Simulation summary

According to r2SCAN+rVV10, Mg2HfSnN4 [I-4] has a ρ of 6.01 g/cm^3 and an atomization energy per atom of 5.14 eV atom⁻¹.
According to r2SCAN+rVV10, GeSb2Se7 [R-3m] has a calculated band gap of 0.0 eV.
At the r2SCAN meta-GGA level, CaGa5Si3 [C2/m] (nonmagnetic calculation) shows a volume of 20 Å^3/atom.
According to r2SCAN+rVV10, GeSiSe4 [P-42m] has a volume of 25 Å^3/atom.
According to r2SCAN+rVV10, HgNbSe3 [P21] has a heat of formation of -0.7 eV atom⁻¹.
Measurements on Fe2As (P4/nmm) find a volume of 13.10 Å³/atom (diffraction). According to r2SCAN+rVV10, diiron arsenide [Pmmn] has a volume of 14 Å^3/atom.
According to r2SCAN meta-GGA, CuHfO3 [Cc] has a calculated smallest direct band-gap energy E_g,dir of 1.00 eV.
According to r2SCAN meta-GGA, Zr5B4 [P-6m2] has a magnetic moment per atom of 0.0 μB per atom.
As measured, BiNiO3 (P-1) has an ordered moment of 1.76 μB (for Ni, 5 K, neutron powder diffraction). According to HSE06 hybrid DFT, bismuth nickelate [R3] (remark: the magnetic order is undecided) has a largest site-resolved magnetic moment of 1.64 Bohr magnetons, a magnetization of 0.00 T and a min(E_non-FM) − E_FM of -1 meV per magnetic atom.
When MoF5 (monoclinic, C2/m) is measured, the density is 3.5 g/cm³ (298 K). At the r2SCAN+U+rVV10 level, molybdenum pentafluoride [C2/m] shows a ρ of 4.05 g/cm^3 and an energy relative to competing phases of 56 meV atom⁻¹.
According to r2SCAN meta-GGA, Hf2B [Pnma] has a volume of 16 Å^3/atom.
As measured, AlPO4 (phase not stated) has a density of 2566 kg/m³, or 2.566 g/cm³ (298 K). At the r2SCAN meta-GGA level, aluminum phosphate [P42/mnm] shows a ρ of 1.87 g/cm^3, an energy relative to competing phases of 23 meV atom⁻¹ and an atomization energy per atom of 5.89 eV atom⁻¹.
According to r2SCAN+rVV10, GeSe3S [P1] has a magnetic moment per atom of 0.0 μB per atom.
According to r2SCAN+rVV10, SiSO4 [P1] has a heat of formation of -2.0 eV atom⁻¹.
At the r2SCAN+rVV10 level, RhTiS3 [P21/c] shows a heat of formation of -1.1 eV atom⁻¹.
At the r2SCAN+U level, V2SiO4 [Fd-3m] shows a K_0 of 204 GPa.
At the r2SCAN meta-GGA level, ScWCu2C [P1] shows a ρ of 9.21 g/cm^3, an energy relative to competing phases of 127 meV atom⁻¹, an atomization energy per atom of 5.66 eV atom⁻¹ and a Fermi-level density of states of 0.46 per eV per atom.
According to r2SCAN+rVV10, MgSnAsP [I212121] has a heat of formation of -0.4 eV atom⁻¹.
At the r2SCAN meta-GGA level, K5HfO3N [P21/c] shows a heat of formation of -1.6 eV atom⁻¹.
At the PBEsol+DMFT at 600 K with a fixed double counting, paramagnetic level, La2BiCoTiN3 [P4/nmm] (double counting: fixed, bands: pbesol, kelvin: 600) shows a charge gap of the paramagnetic DMFT solution of 0.0 eV, a m*/m_DFT from DMFT of 1.48, a DMFT electronic specific heat coefficient per formula unit of 11.9 mJ/(mol K²), a largest long-lived local moment along one axis in paramagnetic DMFT of 0.31 Bohr magnetons and a largest instantaneous local magnetic moment along one axis from DMFT of 1.44 Bohr magnetons.
According to r2SCAN+rVV10, Cu2HfRuS5 [P21/c] has a magnetic moment per atom of 0.0 μB per atom.
According to derived from DFT (r2SCAN), ZnGe2(NH3)2(CH3)2SeS3 [P1] has a r²SCAN bandgap before the G₀W₀ correction of 3.01 eV.
At the GGA-PBEsol level, a (11-23)-oriented surface of Zr8CoNi5Pd3Pb8 [R3m] shows a γ_surf of 1.8 J m⁻².
At the AMSET (on r2SCAN's bands) level, In3Te4Br [Pna21] shows an electron mobility in the cell of 126.6 cm2/V·s and a hole drift mobility in the PV cell of 10.2 cm2/V·s.